DFT results

[r2SCAN+rVV10] Ge5Se6 (C2/m): volumetric mass density = 5.67 g/cm³, energy relative to the most stable decomposition products = 88 meV atom⁻¹, E_coh = 3.49 eV atom⁻¹, N(EF) = 0.36 per eV per atom
[r²SCAN] cubic ErPdCu4 (F-43m, no. 216): formation energy per atom = -0.39 eV atom⁻¹
[r2SCAN+rVV10] monoclinic Li8PbHg4Sn3Te16 (Pm, no. 6): volumetric mass density = 5.51 g/cm³, energy relative to the most stable decomposition products = 39 meV atom⁻¹, E_coh = 2.70 eV atom⁻¹
[r²SCAN] cubic perovskite SrTaO3, v_O^{0}: total magnetic moment difference (cell with one vacancy minus perfect cell) = 0.00 μ_B
[r2SCAN+rVV10] hexagonal KTaTe2 (10-11) surface (P63/mmc, no. 194): surface energy γ = 0.46 J/m2
[r²SCAN] tetragonal Ac2AsSe (P4/mmm, no. 123): elastic shear modulus = 38 GPa, E = 95 GPa
[r²SCAN] Ca3Cu4Zn4 (I-43m), (211) surface: surface energy γ = 1.07 J/m2
[r²SCAN] monoclinic BeThPO4N (P21/c, no. 14): total magnetic moment per atom = 0.00 μB/atom
[r²SCAN] hexagonal W18C19 (P-6, no. 174): bulk modulus = 352 GPa
[r2SCAN+rVV10] CuAu-ordered AgInSe2: volume per atom = 27.5 Å³ per atom; vs experimental value: AgInSe2 (I-42d): volume = 27.00 Å³/atom (diffraction)
[r²SCAN] tetragonal Co3Rh3Al2 (P4/mmm, no. 123): formation energy per atom = -0.57 eV atom⁻¹
[r2SCAN+rVV10] monoclinic Nb2WMo2O14 (C2/c, no. 15): volumetric mass density = 4.82 g/cm³, energy relative to the most stable decomposition products = 34 meV atom⁻¹, E_coh = 6.30 eV atom⁻¹
[HSE] ZnHf(BO3)2 (R-3): calculated minimum direct band gap = 6.65 eV, volumetric mass density = 6.06 g/cm³
[r²SCAN] rhombohedral MnGa15As15Se (11-20) surface (R3m, no. 160): surface energy γ = 0.68 J/m2
[r²SCAN] Ti3N2Cl2 (R-3m): calculated energy band gap = 0.00 eV
[GGA-PBEsol] hexagonal ScCuSb (P63mc, no. 186): bulk modulus = 92 GPa
[r²SCAN] monoclinic RuTaO5 (Cc, no. 9): bulk modulus = 149 GPa
[r²SCAN] rhombohedral YHf2ZrN4 (01-15) surface (R-3m, no. 166): surface energy γ = 1.86 J/m2
[r²SCAN] Pd5Pt4Bi (I4/mmm), (116) surface: surface energy γ = 1.43 J/m2
[a hybrid's calculation of manganese's light (HSE06 ΔSCF on r2SCAN+U's structure, scaled to measurement)] monoclinic CaLaGaHfO6 (Pc, no. 7): emission energy Eem of Mn²⁺ = 2.12 eV
[r²SCAN] orthorhombic Y2HfN3 (Fddd, no. 70): bulk modulus = 204 GPa
[r²SCAN] orthorhombic Er3Cu3AlSi2 (Cmc21, no. 36): formation energy per atom = -0.62 eV atom⁻¹
[r²SCAN] tetragonal Ag5Fe4Ga3Se12 (I-4, no. 82): total magnetic moment per atom = 0.00 μB/atom
[derived from HSE06, and from the study of doping limits (r2SCAN+rVV10, against HSE06's band edges)] Li3MgBeAl7Sb4Te8 (P1): energy difference between the n-type and p-type doping limits = 0.50 eV
[r²SCAN] Cu2SeS (P3m1): total magnetic moment per atom = 0.00 μB/atom
[r²SCAN] triclinic In8ZrRu(BO3)10 (P-1, no. 2): elastic shear modulus = 77 GPa, E = 203 GPa
[r²SCAN] rhombohedral Cu2MnN2 (R-3m, no. 166): volume per atom = 10.5 Å³ per atom
[r²SCAN] perovskite CaSnO3: total magnetic moment per atom = 0.00 μB/atom
[r²SCAN] orthorhombic Ba2TaNbC2N2 (Pmma, no. 51): bulk modulus = 116 GPa
[r²SCAN] monoclinic HfNbS3 (C2/m, no. 12): formation energy per atom = -1.47 eV atom⁻¹
[r²SCAN] monoclinic Na2Zr7N10 (P21/m, no. 11): total magnetic moment per atom = 0.00 μB/atom
[r²SCAN] cubic K4Mg25 (I-43m, no. 217): formation energy per atom = 0.16 eV atom⁻¹